Calculated properties

crystal, space group, system, method, remark, result, expt.
Ge3Si3N8, "R3, #146", -, GGA-PBEsol, -, theoretical density 4.658 g/cm3; average nearest-neighbor distance ⟨dNN⟩ 1.771 Å; cell length a 9.409 Å; c-axis lattice parameter 5.778 Å; ⟨d⟩ from the Ge site to its 4 NNs 1.844 Å, -
InGaScAlS6, "Cm, #8", -, GGA-PBE, -, enthalpy of formation -0.93 eV/atom, -
Pd7Ge2Si2, "P3m1, #156", -, GGA-PBE, doubtful: it includes the strain energy of another functional's geometry, enthalpy of formation -0.36 eV/atom, -
Mo2Sn2S5Se3, "Cm, #8", -, rev-vdW-DF2, -, V/N 22.4 Å³/atom, -
TaWS4, -, 2D sheet, PET-MAD-S 1.6 (machine-learned potential), without LO-TO splitting, maximum zone-center phonon frequency (no LO-TO splitting) 393 cm⁻¹, -
Sn2PbSi, "P2_1/m, #11", -, r²SCAN, -, theoretical density 6.034 g/cm3; average nearest-neighbor distance ⟨dNN⟩ 2.638 Å; cell length a 7.863 Å; length of lattice vector b 4.468 Å; c-axis lattice parameter 7.873 Å; angle β between the conventional lattice vectors a and c 109.8 deg, -
MnAl2O4 spinel, "Fd-3m, #227", -, LDA+U, -, net magnetic moment μ 0.00 Bohr magnetons per atom, -
Sr2NiCoO6, P4/mmm, -3.6% biaxial strain in the (100) plane, GGA-PBEsol, -, c-axis lattice parameter 3.686 Å; theoretical density 6.228 g/cm3; average nearest-neighbor distance ⟨dNN⟩ 1.996 Å; shortest center-to-vertex distance in the Ni coordination polyhedron 1.843 Å; longest Ni–X distance (X = first-shell neighbor) 1.890 Å; out-of-plane strain ε⊥ for the (100) orientation 3.225 %, -
Hf3ZrN4, Imm2, +2% uniaxial strain along [010], DFT-LDA, -, electronic density of states near the Fermi level (within about 0.2 eV) 0.273 states/eV per atom, -
willemite-II Si3N4, "I-43d, #220", -, PW91, -, "theoretical direct gap Eg,dir 4.101 eV", Si3N4 (Fd-3m): band gap = 5.05 eV
PbSiO3, "Pm-3m, #221", ε_biax = +1.6% in the (111) plane, GLLB-SC, -, harmonic mean of the directional hole effective masses 0.636 mₑ, -
tetragonal perovskite BaTiO3, -, +0.5% [100] uniaxial strain, MACE-MPA-0 (machine-learned potential), -, energy difference ΔE with respect to the unstrained lattice 0.188 meV atom⁻¹; uniaxial stress σ (positive in tension) 0.887 GPa, -
Pb2ZrTiO6, "Amm2, #38", ε_biax = +0.75% in the (001) plane, GGA-PBEsol, -, theoretical energy band gap 2.20 eV, -
SnGe3Si2N8, "Pm, #6", ε_biax = +3% in the (001) plane, GGA-PBEsol, -, electron effective mass 0.28 mₑ, -
Rb2TlScCl6, "Fm-3m, #225", -, r2SCAN+rVV10, -, theoretical energy band gap 3.56 eV, -
TlNaI2, "P4/mmm, #123", -, PET-OMat-S (machine-learned potential), -, V/N 36.5 Å³/atom, -
Ge3Hf3N8, "R3, #146", -, PET-OMat-S (machine-learned potential), -, Voigt–Reuss–Hill shear modulus 27.92 GPa; E_Hill 78.78 GPa; elastic modulus C11 176.0 GPa; elastic modulus C12 103.1 GPa; elastic modulus C13 143.9 GPa; elastic modulus C33 257.4 GPa, -
Pt2Ni2GeSi3, "Pm, #6", -, PET-OMat-S (machine-learned potential), -, bulk modulus B 160 GPa, -
Si8C3Ge5, "Pm, #6", pressurized to 8 GPa, SCAN, -, theoretical energy band gap 0.00 eV, -
Al3BN4, "P-43m, #215", -, r2SCAN+D4, -, Voigt–Reuss–Hill shear modulus 159.0 GPa; E_Hill 389.3 GPa; elastic modulus C11 368.8 GPa; elastic modulus C12 168.8 GPa; elastic modulus C44 216.9 GPa, -
InAl2N3, Cm, +2.4% biaxial strain in the (010) plane, PBE0@PBE, -, "theoretical direct gap Eg,dir 3.130 eV", -
Au2MgSiS4, "I-42m, #121", pressurized to 4 GPa, r²SCAN, -, electron effective mass 0.19 mₑ, -
TaSiCSn, "P3m1, #156", -, r²SCAN, -, electronic density of states near the Fermi level (within about 0.4 eV) 0.613 states/eV per atom, -
Mg2Mn2N, "P4/mmm, #123", +0.5% [100] uniaxial strain, GGA-PBE, not the ground state, electronic density of states near the Fermi level (within about 0.2 eV) 0.607 states/eV per atom; spin polarisation of the electronic states near the Fermi level -20.33 %; maximum local spin moment 3.607 μB, -
Pd5NiGe3, "Amm2, #38", -, GGA-PBEsol, -, electronic density of states near the Fermi level (within about 0.2 eV) 0.237 states/eV per atom, -
SnGeSeTe, "Pm, #6", +1.6% [010] uniaxial strain, rev-vdW-DF2, -, cell length a 4.547 Å; length of lattice vector b 4.236 Å; c-axis lattice parameter 11.63 Å; theoretical density 5.899 g/cm3; average nearest-neighbor distance ⟨dNN⟩ 2.733 Å; shortest center-to-vertex distance in the Te coordination polyhedron 2.748 Å, -
SnSiGe2O8, "P2/m, #10", sheared by +1.12% between the [001] and [010] axes, DFT-LDA, -, electron effective mass 0.28 mₑ, -
Fe6Co6PtNi, "P4mm, #99", -, DFT-LDA, -, net magnetic moment μ 1.97 Bohr magnetons per atom, -
FeNi3Zn3O8, "R-3m, #166", -, PBE+U, -, net magnetic moment μ 0.13 Bohr magnetons per atom, -
AlGaB2N4, "Amm2, #38", -, MACE-MPA-0 (machine-learned potential), -, V/N 8.3 Å³/atom, -
MgCu3O4, P3m1, -, PET-OMat-S (machine-learned potential), -, elastic modulus C44 20.84 GPa, -
CsKTeCl6, "F-43m, #216", -2% [110] uniaxial strain, GGA-PBEsol, doubtful, electron effective mass 0.65 mₑ, -